Computed values

Formula & Space group & Theory & Remark & Result & experiment \\
\hline
KFe3CrO7 & P3 & DFT-r2SCAN & - & largest atomic moment 3.78 μB; magnetisation 0.00 T; lead of parallel spins over the best other order -195.9 meV per magnetic atom & - \\
GdH$_3$O$_3$ & #4 & r2SCAN+rVV10 & - & largest atomic moment 6.89 μB; magnetisation 0.00 T; lead of parallel spins over the best other order -1 meV per magnetic atom & GdH3O3 (P63/m): saturation moment per atom 0.9986 μB (powder, in a saturating field, 2 K, SQUID magnetisation) \\
AgCaCl$_6$U & #174 & r2SCAN+rVV10 & - & largest atomic moment 2.74 μB; magnetisation 0.00 T; lead of parallel spins over the best other order -3 meV per magnetic atom & - \\
CrFeNaO$_5$ & #15 & r2SCAN+U & - & largest atomic moment 3.71 μB; magnetisation 0.00 T; lead of parallel spins over the best other order -201 meV per magnetic atom & - \\
As$_2$BaCrMn & #66 & DFT-r2SCAN & - & largest atomic moment 3.83 μB; magnetisation 0.00 T; size of the spin polarisation at Fermi level 0.0 %; lead of parallel spins over the best other order -290 meV per magnetic atom & - \\
cubic BaCrO$_3$ & - & DFT-r2SCAN & - & largest atomic moment 1.68 μB; magnetisation 0.00 T; size of the spin polarisation at Fermi level 0.0 %; lead of parallel spins over the best other order -31 meV per magnetic atom & - \\
CoCr$_2$O$_5$ & #15 & DFT-PBE & - & largest atomic moment 1.94 μB; magnetisation 0.76 T; size of the spin polarisation at Fermi level 100 %; lead of parallel spins over the best other order 25 meV per magnetic atom & - \\
AgNiF4 & P2/m & r2SCAN+U & - & largest atomic moment 1.69 μB; magnetisation 0.15 T; size of the spin polarisation at Fermi level 100 %; lead of parallel spins over the best other order 0.0 meV per magnetic atom & - \\
F$_7$NaNiTi & #74 & DFT-r2SCAN & - & largest atomic moment 1.70 μB; magnetisation 0.00 T; lead of parallel spins over the best other order -12 meV per magnetic atom & - \\
cubic perovskite EuH$_3$Li & - & DFT-PBE & - & largest atomic moment 6.69 μB; magnetisation 1.59 T; size of the spin polarisation at Fermi level 100 %; lead of parallel spins over the best other order 32 meV per magnetic atom & - \\
CrS$_3$Sc & #62 & DFT-r2SCAN & - & largest atomic moment 2.65 μB; magnetisation 0.00 T; lead of parallel spins over the best other order -3 meV per magnetic atom & - \\
Fe2PtBr8 & C2/m & r2SCAN+U+rVV10 & - & largest atomic moment 3.83 μB; magnetisation 0.00 T; lead of parallel spins over the best other order -12 meV per magnetic atom & - \\
CrF$_4$Na & #43 & r2SCAN+U & - & largest atomic moment 2.33 μB; magnetisation 0.00 T; lead of parallel spins over the best other order -2 meV per magnetic atom & - \\
NiO$_6$Tl$_3$ & #36 & r2SCAN+U & - & largest atomic moment 1.85 μB; magnetisation 0.00 T; size of the spin polarisation at Fermi level 0.0 %; lead of parallel spins over the best other order -9 meV per magnetic atom & - \\
Cl$_9$CrMoTl$_3$ & #160 & DFT-r2SCAN & - & largest atomic moment 2.62 μB; magnetisation 0.00 T; lead of parallel spins over the best other order -26 meV per magnetic atom & - \\
Co$_3$NiZr$_2$ & #166 & DFT-r2SCAN & - & largest atomic moment 1.55 μB; magnetisation 0.46 T; size of the spin polarisation at Fermi level 4 %; lead of parallel spins over the best other order 5 meV per magnetic atom & - \\
TlUOBr4 & C2/m & r2SCAN+rVV10 & - & largest atomic moment 0.94 μB; magnetisation 0.00 T; lead of parallel spins over the best other order -8 meV per magnetic atom & - \\
CCa$_2$Mn$_2$Si$_2$ & #12 & DFT-r2SCAN & - & largest atomic moment 2.41 μB; magnetisation 0.00 T; size of the spin polarisation at Fermi level 0.0 %; lead of parallel spins over the best other order -132 meV per magnetic atom & - \\
MnGa2F8 & P-1 & r2SCAN+rVV10 & the magnetic order is undecided & largest atomic moment 4.17 μB; magnetisation 0.00 T; lead of parallel spins over the best other order 0.0 meV per magnetic atom & - \\
Cl$_4$CrF$_2$W & #83 & r2SCAN+U & - & largest atomic moment 2.59 μB; magnetisation 0.00 T; lead of parallel spins over the best other order -35 meV per magnetic atom & - \\
F$_6$FeMgMn & #113 & r2SCAN+U & - & largest atomic moment 4.21 μB; magnetisation 0.00 T; lead of parallel spins over the best other order -14 meV per magnetic atom & - \\
NiSbU & #216 & DFT-PBE & - & largest atomic moment 2.02 μB; magnetisation 0.00 T; size of the spin polarisation at Fermi level 0.0 %; lead of parallel spins over the best other order -59 meV per magnetic atom & - \\
Bi$_2$GdLi$_2$Na & #164 & DFT-r2SCAN & - & largest atomic moment 7.08 μB; magnetisation 0.00 T; lead of parallel spins over the best other order -3 meV per magnetic atom & - \\
B$_3$CeTa$_2$ & #63 & DFT-PBE & - & largest atomic moment 0.28 μB; magnetisation 0.05 T; size of the spin polarisation at Fermi level 32 %; lead of parallel spins over the best other order -4 meV per magnetic atom & - \\
Fe$_5$Na$_2$O$_7$ & #5 & DFT-r2SCAN & - & largest atomic moment 3.48 μB; magnetisation 0.00 T; lead of parallel spins over the best other order -184 meV per magnetic atom & - \\
Ba2CuCrO6 & P2 & r2SCAN+U & - & largest atomic moment 0.46 μB; magnetisation 0.00 T; lead of parallel spins over the best other order -30 meV per magnetic atom & - \\
MnCr2O8 & P-1 & r2SCAN+U & - & largest atomic moment 2.52 μB; magnetisation 0.00 T; lead of parallel spins over the best other order -7 meV per magnetic atom & - \\
Cs$_3$NiO$_6$ & #2 & r2SCAN+U & - & largest atomic moment 0.78 μB; magnetisation 0.05 T; lead of parallel spins over the best other order -2 meV per magnetic atom & - \\
CuF$_4$Na$_2$ & #14 & DFT-PBE & - & largest atomic moment 0.70 μB; magnetisation 0.00 T; lead of parallel spins over the best other order 0.0 meV per magnetic atom & - \\
Ni$_4$RuZr & #216 & DFT-PBEsol & - & largest atomic moment 0.57 μB; magnetisation 0.31 T; size of the spin polarisation at Fermi level 67 %; lead of parallel spins over the best other order 5 meV per magnetic atom & - \\
CrMoO$_4$ & #109 & r2SCAN+U & - & largest atomic moment 2.41 μB; magnetisation 0.73 T; lead of parallel spins over the best other order 18.3 meV per magnetic atom & - \\
MgO$_3$V & #148 & r2SCAN+rVV10 & - & largest atomic moment 0.72 μB; magnetisation 0.00 T & - \\